alpha-cristobalite SiO2 (P43212) by Tersoff (force field) → cell volume per atom 15 Å³ per atom [experiment: volume = 14.27 Å³/atom (296 K, diffraction)]
HfMoFe2Sb2 (R3m) by DFT (PBEsol) → cell volume per atom 17 Å³ per atom
Nb3Sn (Pm-3m) by DFT (PBEsol) → cell volume per atom 18 Å³ per atom [experiment: Nb3Sn (Pm-3n): volume = 18.33 Å³/atom (diffraction)]
BiTaO4 (I4_1/amd) by DFT (PBE) → cell volume per atom 16 Å³ per atom [experiment: BiTaO4 (Pnna): volume = 13.72 Å³/atom (diffraction)]
ZnCdTe2 (P-4m2) by PBE+D3 → cell volume per atom 32 Å³ per atom
GeSiO4 (Pc) by DFT (PBEsol) → cell volume per atom 15 Å³ per atom
In2Ga2PAs3 (Pmm2) by PET-OMat-S (machine-learned potential) → cell volume per atom 26 Å³ per atom
Ga2AlBAs4 (Pm) by DFT (PBE) → cell volume per atom 21 Å³ per atom
BaPd2SbBi (Pmm2) by SevenNet-0 (machine-learned potential) → cell volume per atom 26 Å³ per atom
GeSnSi2O8 (Pmmm) by DFT-LDA → cell volume per atom 9 Å³ per atom
Bi4S4ICl3 (Pm) by PBE+D3(BJ) → cell volume per atom 27 Å³ per atom
beta-HgS (F-43m) by DFT (PBEsol) → cell volume per atom 26 Å³ per atom [experiment: volume = 25.05 Å³/atom (diffraction)]
Sn3S2Se (Fmmm) by DFT (PBEsol) → cell volume per atom 25 Å³ per atom
In4SbP3 (P-43m) by DFT-LDA → cell volume per atom 27 Å³ per atom
Mg3Cd2Be3S8 (Cmm2) by DFT (PBEsol) → cell volume per atom 20 Å³ per atom
Ag2CuAl2 (Immm) by SevenNet-l3i5 (machine-learned potential) → cell volume per atom 16 Å³ per atom
Al6As3SbP2 (Cm) by PET-OMAD-S (machine-learned potential) → cell volume per atom 23 Å³ per atom
ZrTaMoWSi8 (P2) by r2SCAN meta-GGA → cell volume per atom 14 Å³ per atom
TaC (F-43m) by PET-OMAD-S (machine-learned potential) → cell volume per atom 14 Å³ per atom [experiment: TaC (Fm-3m): volume = 11.04 Å³/atom (diffraction)]
GaBNP (P3m1) by DFT (PBE) → cell volume per atom 12 Å³ per atom
TaNb (Pm-3m) by MACE-MPA-0 (machine-learned potential) → cell volume per atom 18 Å³ per atom
spinel CdAl2O4 by DFT-LDA → cell volume per atom 10 Å³ per atom
HfTiO4 (P2_12_12) by r2SCAN meta-GGA → cell volume per atom 11 Å³ per atom
SnSi2O6 (C2) by DFT (PBE) → cell volume per atom 15 Å³ per atom
MgZnAl4O8 (F-43m) by RPBE → cell volume per atom 10 Å³ per atom
In2PAs (R3m) by MACE-MPA-0+D3(BJ) (machine-learned potential) → cell volume per atom 27 Å³ per atom
TlAsCl4 (Cmmm) by SevenNet-l3i5 (machine-learned potential) → cell volume per atom 32 Å³ per atom
BeGa2O4 (P2_1/m) by DFT (PBE) → cell volume per atom 12 Å³ per atom
MgIn3 (Pm-3m) by PET-OMat-S (machine-learned potential) → cell volume per atom 25 Å³ per atom
Al3GaP3As (Cm) by PET-OMat-S (machine-learned potential) → cell volume per atom 22 Å³ per atom
ZrSn3S8 (C2/m) by r²SCAN+D3(BJ) → cell volume per atom 23 Å³ per atom
SnSiO4 (Cmmm) by SevenNet-l3i5 (machine-learned potential) → cell volume per atom 10 Å³ per atom